Calculated properties

ordered Al1.5Ga0.5O3 [Cm, #8] by HSEsol -> theoretical largest eigenvalue gap in the neighborhood of the Fermi level 5.747 eV, theoretical energy gap between occupied and unoccupied states 5.747 eV; vs measured: Al1.5Ga0.5O3 (alloy, R-3c): band gap = 7.88 eV (film, XPS energy-loss onset)
Ba2ZrSnO6 [Fm-3m, #225], Nb replacing Sn (Nb_Sn), 1/4 substitution by HSE03 -> theoretical largest eigenvalue gap in the neighborhood of the Fermi level 4.105 eV, theoretical energy gap between occupied and unoccupied states 0.000 eV, total spin magnetic moment of the cell 1 μ_B, maximum atom-resolved spin moment 0.373 μ_B; vs measured: undoped BaZr0.5Sn0.5O3 (alloy, Pm-3m): band gap = 4.2 eV (UV-vis diffuse reflectance at room temperature)
cuprite (cuprous oxide) by BLYP -> theoretical largest eigenvalue gap in the neighborhood of the Fermi level 0.732 eV, theoretical energy gap between occupied and unoccupied states 0.732 eV; vs measured: band gap = 2.15 eV (cuprite, time-resolved two-photon photoemission)
manganese thiochromite [I4_1/amd, #141] by HSE06 -> theoretical largest eigenvalue gap in the neighborhood of the Fermi level 1.050 eV, theoretical energy gap between occupied and unoccupied states 1.050 eV, maximum atom-resolved spin moment 4.263 μ_B; vs measured: MnCr2S4 (Fd-3m): ordered moment = 4.7 μB (for Mn, at 4.2 K, by neutron diffraction)
CuPt-ordered GaP0.5As0.5 by HSE06@PBE -> theoretical largest eigenvalue gap in the neighborhood of the Fermi level 1.468 eV, theoretical energy gap between occupied and unoccupied states 1.468 eV; vs measured: GaP0.5As0.5 (alloy, F-43m): band gap = 2.0 eV (300 K)
Sc4Se3Te3 [P1] by PBE -> theoretical largest eigenvalue gap in the neighborhood of the Fermi level 0.704 eV, theoretical energy gap between occupied and unoccupied states 0.704 eV
InGaSSe, Br replacing S (Br_S) in a sheet, 1/9 substitution by PBEsol -> theoretical largest eigenvalue gap in the neighborhood of the Fermi level 1.324 eV, theoretical energy gap between occupied and unoccupied states 0.000 eV
ordered MoS1.25Se0.75 [P3m1, #156] by HSE06@PBE -> theoretical largest eigenvalue gap in the neighborhood of the Fermi level 0.836 eV, theoretical energy gap between occupied and unoccupied states 0.836 eV
PbCaTi2O6 [Pmm2, #25], neutral Ti vacancy (V_Ti), calculated in a cell of 30 atoms by PBEsol -> theoretical largest eigenvalue gap in the neighborhood of the Fermi level 1.128 eV, theoretical energy gap between occupied and unoccupied states 1.075 eV
Ga8Te3Se3S2 [Pm, #6] by HSE06@PBE -> theoretical largest eigenvalue gap in the neighborhood of the Fermi level 1.131 eV, theoretical energy gap between occupied and unoccupied states 1.131 eV
tungsten disulfide, sheet, biaxial strain ε∥ = +1.2% by PBEsol -> theoretical largest eigenvalue gap in the neighborhood of the Fermi level 1.749 eV, theoretical energy gap between occupied and unoccupied states 1.749 eV
ordered Mo0.5W0.5Se2 [P-6m2, #187], S replacing Se (S_Se) (next to 3 Mo), 1/16 substitution by HSE06 -> theoretical largest eigenvalue gap in the neighborhood of the Fermi level 1.261 eV, theoretical energy gap between occupied and unoccupied states 1.261 eV; vs measured: Mo0.5W0.5Se2 (monolayer, P63/mmc): optical gap = 1.57 eV (monolayer, 300 K, photoluminescence)
cubic double perovskite barium zinc tungstate, neutral Zn vacancy (V_Zn), calculated in a cell of 40 atoms by PBEsol (remark: doubtful: the moment doesn't fit the electron count, so bands are partly filled on this k-mesh) -> theoretical largest eigenvalue gap in the neighborhood of the Fermi level 2.968 eV, theoretical energy gap between occupied and unoccupied states 0.000 eV
ScAl3O6 [R3, #146], N replacing O (N_O) (site 2 of 2), 16.7% N substitution by HSE03 -> theoretical largest eigenvalue gap in the neighborhood of the Fermi level 3.242 eV, theoretical energy gap between occupied and unoccupied states 2.071 eV, total spin magnetic moment of the cell 1 μ_B, maximum atom-resolved spin moment 0.550 μ_B
carbon dioxide [Ima2, #46], P replacing O (P_O) (site 2 of 3), 6.25% P substitution by HSE06@PBE (remark: doubtful) -> theoretical largest eigenvalue gap in the neighborhood of the Fermi level 2.625 eV
LN-type zinc metastannate by LDA -> theoretical largest eigenvalue gap in the neighborhood of the Fermi level 1.349 eV, theoretical energy gap between occupied and unoccupied states 1.349 eV; vs measured: band gap = 3.4 eV
beryllium iodide [C2/c, #15], Cu replacing Be (Cu_Be), 1/10 substitution by PBEsol0 -> theoretical largest eigenvalue gap in the neighborhood of the Fermi level 3.483 eV, theoretical energy gap between occupied and unoccupied states 1.584 eV, total spin magnetic moment of the cell 1 μ_B, maximum atom-resolved spin moment 0.361 μ_B
ordered Ge0.25Si0.75 [Amm2, #38], at a (11-20) biaxial strain of +0.75% by HSE06@PBE -> theoretical largest eigenvalue gap in the neighborhood of the Fermi level 0.852 eV, theoretical energy gap between occupied and unoccupied states 0.852 eV
calcite-type GaBO3 [R-3c], neutral Ga-on-B antisite, 40-atom cell by HSE06@PBE -> theoretical largest eigenvalue gap in the neighborhood of the Fermi level 5.352 eV, theoretical energy gap between occupied and unoccupied states 5.352 eV
Mg2Hg2ZnTe5 [Cm, #8], neutral Mg self-interstitial (Mg_i), calculated in a cell of 30 atoms by PBEsol -> theoretical largest eigenvalue gap in the neighborhood of the Fermi level 0.802 eV, theoretical energy gap between occupied and unoccupied states 0.802 eV
ordered W0.25Mo0.75S2 [P-6m2, #187], neutral W antisite on the Mo site (W_Mo) (site 2 of 2), calculated in a cell of 48 atoms by PBE+D3(BJ) -> theoretical largest eigenvalue gap in the neighborhood of the Fermi level 0.784 eV, theoretical energy gap between occupied and unoccupied states 0.784 eV
WSeTe [P63mc], Sb substituting for Se, 1 in 8 by r²SCAN+D3(BJ) -> theoretical largest eigenvalue gap in the neighborhood of the Fermi level 0.680 eV, theoretical energy gap between occupied and unoccupied states 0.000 eV
Sb2Se2Te, neutral Sb vacancy (next to 3 Se and 3 Te) in a sheet, under +1.5% of biaxial strain in its plane, 35-atom cell by revPBE -> theoretical largest eigenvalue gap in the neighborhood of the Fermi level 0.823 eV, theoretical energy gap between occupied and unoccupied states 0.000 eV
MgZn5O6 [P3m1, #156], N replacing O (N_O) (site 2 of 6), 1/18 substitution by PBEsol -> theoretical largest eigenvalue gap in the neighborhood of the Fermi level 0.751 eV, theoretical energy gap between occupied and unoccupied states 0.000 eV
ordered Sn1.5Ge1.5N4 [R3, #146] by PBEsol -> theoretical largest eigenvalue gap in the neighborhood of the Fermi level 0.674 eV, theoretical energy gap between occupied and unoccupied states 0.674 eV
Ga3PO7 [R3m, #160], Cl replacing O (Cl_O) (1-fold site), 1/21 substitution by PBE -> theoretical largest eigenvalue gap in the neighborhood of the Fermi level 2.752 eV, theoretical energy gap between occupied and unoccupied states 0.000 eV
ordered Sc0.25Al0.75N [P3m1, #156] by HSE03 -> theoretical largest eigenvalue gap in the neighborhood of the Fermi level 4.116 eV, theoretical energy gap between occupied and unoccupied states 4.116 eV
portlandite (CaH2O2), N replacing O (N_O), 1/12 substitution by r²SCAN+D3(BJ) -> theoretical largest eigenvalue gap in the neighborhood of the Fermi level 3.452 eV, theoretical energy gap between occupied and unoccupied states 0.000 eV
SnSi5C6 [P3m1], P substituting for C (site 6 of 6), 1 in 24 by r²SCAN+D3(BJ) -> theoretical largest eigenvalue gap in the neighborhood of the Fermi level 0.238 eV, theoretical energy gap between occupied and unoccupied states 0.000 eV
ordered Mg0.6Zn0.4O [R-3m, #166] by HSE06+D4 -> theoretical largest eigenvalue gap in the neighborhood of the Fermi level 4.438 eV, theoretical energy gap between occupied and unoccupied states 4.438 eV
wurtzite Si0.5Ge0.5, Ga replacing Si (Ga_Si), 5.56% Ga substitution by PBEsol -> theoretical largest eigenvalue gap in the neighborhood of the Fermi level 0.254 eV, theoretical energy gap between occupied and unoccupied states 0.000 eV; vs measured: Si0.5Ge0.5 (alloy, amorphous): optical gap = 1.45 eV (film, hydrogenated a-Si,Ge:H, about 50 at.% Ge, glow discharge, Tauc plot)
ordered CdS0.5Se0.5 [P3m1, #156], neutral S vacancy (V_S) (site 3 of 3), calculated in a cell of 36 atoms by HSE06@PBE -> theoretical largest eigenvalue gap in the neighborhood of the Fermi level 1.674 eV, theoretical energy gap between occupied and unoccupied states 1.674 eV